Ti2CO6 [C222] by MACE-MPA-0 (machine-learned potential) (remark: doubtful: the cell and its end members may not have kept one structure) => mixing energy relative to TiO2 and CO2 in the P6222 structure -89.26 meV per atom
trigonal ScInN2 [#156], neutral Sc-on-In antisite defect, 36-atom supercell by GGA-PBEsol => average outward relaxation of the first-neighbor shell around the defect -0.064 Å, maximum host-atom displacement Δr_max 0.122 Å
rhombohedral MgZn4O5 [#160], neutral O vacancy (site 2 of 5), 30-atom supercell by GGA-PBE => average outward relaxation of the first-neighbor shell around the defect -0.059 Å, maximum host-atom displacement Δr_max 0.275 Å
hexagonal CsRbNi2Cl6 [#187] by PBE+U => magnetization M 0.40 μ_B/atom
CoCu4, slab cut parallel to the (100) plane, ~7 Å thick ({211} of the parent cubic lattice), outermost Cu replaced by Al by GGA-PBEsol => work function 4.45 eV
Li2Au5 [C2/m], (100) surface, 9.4 Å film by PET-MAD-S 1.6 (machine-learned potential) => surface energy γ 0.70 J m⁻²
monoclinic Sn4GeS3Te2 [#8], neutral Sn vacancy (site 3 of 4), 30-atom supercell by GGA-PBEsol => average outward relaxation of the first-neighbor shell around the defect 0.169 Å, maximum host-atom displacement Δr_max 0.193 Å
trigonal ZrTa5C6 [#164] by r²SCAN => E_f -0.80 eV per atom
HfZrS4 [P-3m1], neutral S vacancy (next to 3 Hf), 24-atom cell by HSE (remark: doubtful: the moment doesn't fit the electron count, so bands are partly filled on this k-mesh) => calculated maximum bandgap in the neighbourhood of the Fermi energy 0.539 eV, calculated E_LUMO − E_HOMO 0.000 eV, net spin magnetization integrated over the cell 1.5 μB, maximum atom-resolved spin moment 0.174 μB
PbMgSe2 [R-3m] by GGA-PBE => volume 25.4 Å³/atom
orthorhombic titanium monosilicide (100) surface [#65], slab thickness = 9.1 Å by GGA-PBEsol => work function 3.95 eV
TaNbP2 [Imm2], neutral P vacancy (next to 4 Nb and 2 Ta), 36-atom cell, from the pure elements by GGA-PBE (remark: doubtful) => defect formation enthalpy ΔH_f 4.11 eV
trigonal Si2CGe (11-20) surface [#156], slab thickness = 6.9 Å by PET-MAD-S 1.6 (machine-learned potential) => surface energy γ 0.50 J m⁻²
monoclinic W3S4Se2 [#8], isolated sheet, 1L by optB88-vdW => m_e* 0.35 m_0
NaCl-type indium(II) telluride, neutral In vacancy, 32-atom simulation cell, In-rich chemical potentials by PET-MAD-S 1.6 (machine-learned potential) => defect formation enthalpy ΔH_f 0.36 eV
orthorhombic Hf2TiCN2 [#44] by SevenNet-l3i5 (machine-learned potential) => E_f -1.53 eV per atom
4H-plumbous iodide, isolated sheet, 2L by HSE06@PBE => valence band maximum below the vacuum level 6.67 eV
tetragonal Zr2Ag [#139] by GGA-PBEsol => density of states within about 0.2 eV of the Fermi energy 0.626 states/eV per atom, average v_F 4.164 10⁵ m/s
NiAgCu2 [P21/m] by MACE-MPA-0 (machine-learned potential) => volume 13.4 Å³/atom
3R-gallium monoselenide, isolated sheet, 2L by r2SCAN+D3(BJ) => electron affinity χ 3.64 eV; vs experiment: GaSe (phase not stated): electron affinity = 3.35 eV
orthorhombic WMoTe4 [#51], isolated sheet, 1L by rSCAN => calculated direct band gap 1.188 eV
moganite (silicon(IV) oxide) [#15] by SevenNet-0+D3(BJ) (machine-learned potential) => volume 12.6 Å³/atom; vs experiment: volume = 12.67 Å³/atom (298 K, diffraction)
tetragonal columbium carbide [#139], neutral N at an interstitial site, +1.6% biaxial (001) strain, 32-atom supercell, C-rich conditions by GGA-PBE (remark: doubtful: it includes the strain energy of another functional's geometry) => defect formation enthalpy ΔH_f 3.43 eV
trigonal Te [P3121], neutral Te vacancy, 27-atom cell by PBE+D3(BJ) => average outward relaxation of the first-neighbor shell around the defect -0.217 Å, maximum host-atom displacement Δr_max 0.226 Å
cubic InTiF4 [#215] by SevenNet-l3i5 (machine-learned potential) => G_VRH 3.48 GPa, VRH Young's modulus 9.60 GPa, single-crystal elastic constant C11 15.25 GPa, single-crystal elastic constant C12 12.46 GPa, single-crystal elastic constant C44 6.30 GPa
tetragonal Ti3CrN4 [#123], neutral Cr vacancy, 32-atom supercell by GGA-PBEsol => density of states within about 0.4 eV of the Fermi energy 0.388 states/eV per atom, spin polarization near E_F 10.41 %, net spin magnetization integrated over the cell 2.21 μB, maximum atom-resolved spin moment 1.916 μB
monoclinic Hf2ZrS4Te2 [#12], isolated sheet, 2L by r²SCAN => orientationally averaged effective hole mass (harmonic average) 0.245 m_0
tetragonal Ba2TiSnO6 [#123] by r²SCAN => volume 13.5 Å³/atom
InGa2P3 [Imm2], (010) surface, 17.7 Å film by optB88-vdW => valence band maximum below the vacuum level 5.27 eV
Rb2LiAu3 [P-3m1] by GGA-PBE => E_f -0.35 eV per atom
diamond cubic elemental silicon (110) surface, 7.7 Å slab, dangling bonds saturated with H by GGA-PBEsol => valence band maximum below the vacuum level 4.73 eV
Nb2Si3C5 [Imm2] by GGA-PBEsol => density of states within about 0.4 eV of the Fermi energy 0.489 states/eV per atom, G_VRH 63.03 GPa, VRH Young's modulus 171.2 GPa, ν (Hill average) 0.358